DFT results

| Compound | Space group | Case | experimental value | Theory | Remark | Result |
|---|---|---|---|---|---|---|
| TiCoSi | P-62m | +0.75% uniaxial strain along [0001] | - | LDA | - | density of electronic states g(E) within roughly 0.2 eV on either side of the Fermi level 0.716 states/eV per atom |
| TiSe2 | - | sheet, -1.5% biaxial strain in its plane | - | GGA-PBE | - | density of electronic states g(E) within roughly 0.2 eV on either side of the Fermi level 0.329 states/eV per atom |
| Ge<sub>2</sub>InGaS<sub>5</sub> | P3m1 | - | - | LDA | - | ΔH<sub>f</sub> -0.53 eV per atom |
| V2AsPO8 | I-4 | - | - | GGA-PBEsol | - | CBM effective mass 2.10 m_e |
| CoTiLa<sub>2</sub>O<sub>6</sub> | Fm-3m | at p = 16 GPa | CoTiLa2O6 (P21/c) at ambient pressure: ordered moment = 2.88 μB (for Co, 1.5 K, neutron powder diffraction) | WC | - | density of electronic states g(E) within roughly 0.2 eV on either side of the Fermi level 0.216 states/eV per atom; spin polarisation near the Fermi level 96.98 %; largest on-site spin moment 0.863 μ_B |
| W<sub>2</sub>ZnCaO<sub>8</sub> | P2 | - | - | GGA-PBEsol | - | ΔH<sub>f</sub> -2.31 eV per atom |
| Mg3SSeTe | P3m1, trigonal | external pressure of 0.5 GPa | - | GGA-PBE | - | unit-cell parameter a 4.260 Å; lattice parameter c 10.51 Å; density ρ 3.131 g/cm^3; mean nearest-neighbour (NN) spacing 2.558 Å; shortest Te–neighbor distance in the first coordination shell 2.722 Å; distance from Te to its farthest first-shell neighbor 2.793 Å |
| MoSSe | P3m1 | - | - | rVV10 | - | atomic volume 19.7 A^3/atom |
| Sn<sub>2</sub>S<sub>3</sub>Te | - | nanosheet, in the W<sub>2</sub>S<sub>3</sub>Te lattice | - | HSE06 | doubtful: the cells may differ in a second way, such as a distortion that only some of them made, so their differences needn't come from the stated change | theoretical band gap 0.00 eV |
| Al<sub>4</sub>TeSe<sub>2</sub>S | - | nanosheet, uniaxial ΔL/L<sub>0</sub> = +4% along the in-plane direction orthogonal to a shortest lattice vector | - | GGA-PBEsol | doubtful | EA 3.99 eV |
| InBP<sub>2</sub> | R3m | at p = 4.5 GPa | - | PET-OMAD-S (machine-learned potential) | - | atomic volume 16.9 A^3/atom |
| wurtzite cadmium selenide | P6<sub>3</sub>mc | - | volume = 28.05 Å³/atom (diffraction) | Stillinger-Weber (force field) | - | atomic volume 27.7 A^3/atom |
| Li<sub>6</sub>SiWTe<sub>8</sub> | P-42m | ε<sub>biax</sub> = +0.8% in the (001) plane | - | PET-MAD-S 1.6 (machine-learned potential) | - | atomic volume 36.5 A^3/atom |
| Sn<sub>2</sub>GeS<sub>3</sub> | P-3m1 | - | - | r²SCAN | doubtful: it includes the strain energy of another functional's geometry | ΔH<sub>f</sub> -0.29 eV per atom |
| Sc<sub>4</sub>S<sub>3</sub>Se<sub>3</sub> | - | nanosheet | - | LAK | - | ionization energy 7.01 eV |
| In<sub>3</sub>BiO<sub>6</sub> | R3 | ε<sub>biax</sub> = +1% in the (0001) plane | - | LDA | - | CBM effective mass 0.78 m_e |